* bismuthyl fluoride (Imm2): PBE mean atomic volume 16 Å3/atom [experiment: BiOF (P4/nmm): volume = 14.57 Å³/atom (diffraction)]
* 2H delafossite AuAlO₂: r2SCAN crystal density 9.56 g/cm^3, E_compound − E_competing phases 12 meV atom⁻¹, cohesive energy Ec 5.24 eV/atom
* Cu₂TiO₃ (Cm): HSE06 magnetic moment per atom 0.0 μB/atom
* Mn₂VO₆ (P4₂/mnm): r2SCAN+U calculated direct band gap 0.51 eV